With MACE-MPA-0 (machine-learned potential), we obtain for Ir5Y (P6/mmm) a C44 of 83.70 GPa, a ν_VRH of 0.342, a longitudinal sound speed in the polycrystalline material of 4.609 km/s, a polycrystalline transverse sound velocity of 2.256 km/s and an elastic Debye temperature θD of 290.3 K.
Calculations on NiCu5Ti4 (P4/mmm) with EAM (force field) yield a C44 of 80.89 GPa and a ν_VRH of 0.367.
Calculations on Al2Ni7Si2 (P-6m2) with MACE-MPA-0 (machine-learned potential) yield a C44 of 56.68 GPa.
Calculations on ordered Ta0.5Nb0.5N (P3m1) with PET-MAD-S 1.6 (machine-learned potential) yield a C44 of 44.83 GPa, a ν_VRH of 0.379, a longitudinal sound speed in the polycrystalline material of 5.781 km/s, a polycrystalline transverse sound velocity of 2.552 km/s and an elastic Debye temperature θD of 365.1 K.
Calculations on AlIn2SbAs2 (P3m1) with MACE-MPA-0 (machine-learned potential) yield a C44 of 16.42 GPa.
Calculations on CaBaZr2O6 (P4mm) with rigid-ion Morse (force field) (remark: doubtful) yield a C44 of 65.71 GPa, a ν_VRH of 0.273, a longitudinal sound speed in the polycrystalline material of 7.708 km/s, a polycrystalline transverse sound velocity of 4.307 km/s and an elastic Debye temperature θD of 586.8 K.
With PET-OMat-S (machine-learned potential), we obtain for Ba2La2MnO6 (I4/mmm) a C44 of 56.03 GPa.
With r²SCAN, we obtain for NbAu3Se4 (P-43m) a C44 of 13.50 GPa.
Calculations on gold (Au) with GGA-PBE yield a C44 of 26.81 GPa, a ν_VRH of 0.436, a longitudinal sound speed in the polycrystalline material of 3.016 km/s, a polycrystalline transverse sound velocity of 1.014 km/s and an elastic Debye temperature θD of 131.2 K. As measured, it has a C44 of 42.4 GPa (fcc, single crystal, 300 K), a Poisson's ratio of 0.44 (annealed), a longitudinal speed of sound of 3.24 km/s (polycrystal, 295 K), a transverse speed of sound of 1.2 km/s (293 K, hard-drawn) and a Debye temperature of 164 K (calorimetric, from T-cubed law below 20 K).
With optB88-vdW, we obtain for Ag3Sb (Pm-3m) a C44 of 24.05 GPa.
Calculations on Ru5Nb2Ta2Ti (P4/mmm) with PET-MAD-S 1.6 (machine-learned potential) yield a C44 of 66.16 GPa, a ν_VRH of 0.371, a longitudinal sound speed in the polycrystalline material of 4.601 km/s, a polycrystalline transverse sound velocity of 2.085 km/s and an elastic Debye temperature θD of 280.0 K.
With PET-OMAD-S (machine-learned potential), we obtain for Ti2ZnN2 (P4mm) a C44 of 12.26 GPa and a ν_VRH of 0.369.
With SevenNet-l3i5 (machine-learned potential), we obtain for titanium orthosilicate (TiSiO4) (I4_1md) a C44 of 139.9 GPa, a ν_VRH of 0.279, a longitudinal sound speed in the polycrystalline material of 9.735 km/s, a polycrystalline transverse sound velocity of 5.388 km/s and an elastic Debye temperature θD of 848.5 K.
Calculations on CdAg2SiSe4 (I-4) with MACE-MPA-0 (machine-learned potential) yield a C44 of 14.63 GPa.
With PET-MAD-S 1.6 (machine-learned potential), we obtain for TaSiC2 (P3m1) a C44 of 85.46 GPa, a ν_VRH of 0.271, a longitudinal sound speed in the polycrystalline material of 6.797 km/s, a polycrystalline transverse sound velocity of 3.812 km/s and an elastic Debye temperature θD of 548.5 K.
With PET-OMat-S (machine-learned potential), we obtain for In6PAs4Sb (P3m1) a C44 of 21.04 GPa.
With EAM (force field), we obtain for Al5Ti (P-3m1) a C44 of 13.75 GPa, a ν_VRH of 0.366, a longitudinal sound speed in the polycrystalline material of 6.010 km/s, a polycrystalline transverse sound velocity of 2.766 km/s and an elastic Debye temperature θD of 359.2 K.
With Stillinger-Weber (force field), we obtain for Zn5HgS3Te3 (P3m1) a C44 of 25.78 GPa, a ν_VRH of 0.331, a longitudinal sound speed in the polycrystalline material of 4.794 km/s, a polycrystalline transverse sound velocity of 2.408 km/s and an elastic Debye temperature θD of 274.9 K.
With PET-OMAD-S (machine-learned potential), we obtain for Ga3InB2P6 (P-4m2) a C44 of 61.23 GPa, a ν_VRH of 0.266, an empirical-model Hv of 8.197 GPa, a longitudinal sound speed in the polycrystalline material of 6.386 km/s, a polycrystalline transverse sound velocity of 3.607 km/s and an elastic Debye temperature θD of 458.9 K.
Calculations on Fe3AlO6 (R3) with SevenNet-l3i5 (machine-learned potential) yield a C44 of 85.22 GPa, a ν_VRH of 0.210, a longitudinal sound speed in the polycrystalline material of 7.101 km/s, a polycrystalline transverse sound velocity of 4.303 km/s and an elastic Debye temperature θD of 655.7 K.
Calculations on TiWAl10 (P312) with MACE-MPA-0 (machine-learned potential) yield a C44 of 70.00 GPa, a ν_VRH of 0.278, a longitudinal sound speed in the polycrystalline material of 6.971 km/s, a polycrystalline transverse sound velocity of 3.869 km/s and an elastic Debye temperature θD of 515.5 K.
Calculations on VZrC2 (P4/mmm) with SevenNet-l3i5 (machine-learned potential) yield a C44 of 120.3 GPa, a ν_VRH of 0.229, a longitudinal sound speed in the polycrystalline material of 8.484 km/s, a polycrystalline transverse sound velocity of 5.029 km/s and an elastic Debye temperature θD of 739.4 K.
Calculations on BiSbSTe2 (R3m) with PET-OMat-S+D3(BJ) (machine-learned potential) yield a C44 of 20.86 GPa and a ν_VRH of 0.312.
With PET-OMat-S (machine-learned potential), we obtain for TiBi2MgS6 (R3) a C44 of 23.34 GPa.